Calculated properties

## KTaSe3 (Pna21)
r2SCAN meta-GGA results
net spin moment: 0.00 μ_B/atom

## Li13Si3 (#12)
DFT (PBE) results
DOS at E_F: 0.25 per eV per atom

## Ta2YSi2 (#127)
DFT (PBE) results
net spin moment: 0.00 μ_B/atom

## CdSeO3 (cadmium selenite) (#14)
r2SCAN meta-GGA results
volume: 15.8 Å^3/atom
expt.: volume = 15.42 Å³/atom (298 K, diffraction)

## Li4NiFeO6 (C2)
r²SCAN+U results
calculated smallest direct gap: 1.49 eV

## SOF7B (#160)
r²SCAN+D4 results
E_form: -2.20 eV/atom

## GaAuHf (#216)
r2SCAN meta-GGA results
volume: 20.0 Å^3/atom

## V3Li5O8 (#10)
r²SCAN+U results
calculated smallest direct gap: 1.01 eV

## Ba2As (P-3m1)
r2SCAN meta-GGA results
E_form: -1.09 eV/atom

## MnCuZnAl (F-43m)
r2SCAN meta-GGA results
E_form: -0.15 eV/atom

## cubic perovskite PdEuH3
r2SCAN meta-GGA results
volume: 10.9 Å^3/atom
expt.: volume = 10.98 Å³/atom (diffraction)

## HfNaON (#11)
r2SCAN meta-GGA results
volume: 12.6 Å^3/atom

## PdFr2Br2Cl2 (#25)
r²SCAN+rVV10 results
volume: 40.3 Å^3/atom

## Ba3Ge2N2 (#11)
DFT (PBE) results
net spin moment: 0.00 μ_B/atom

## Tm2O2Se (thulium oxyselenide) (#164)
r2SCAN meta-GGA results
E_form: -3.48 eV/atom

## ScCuBaSe3 (#63)
HSE06 hybrid DFT results
volume: 24.2 Å^3/atom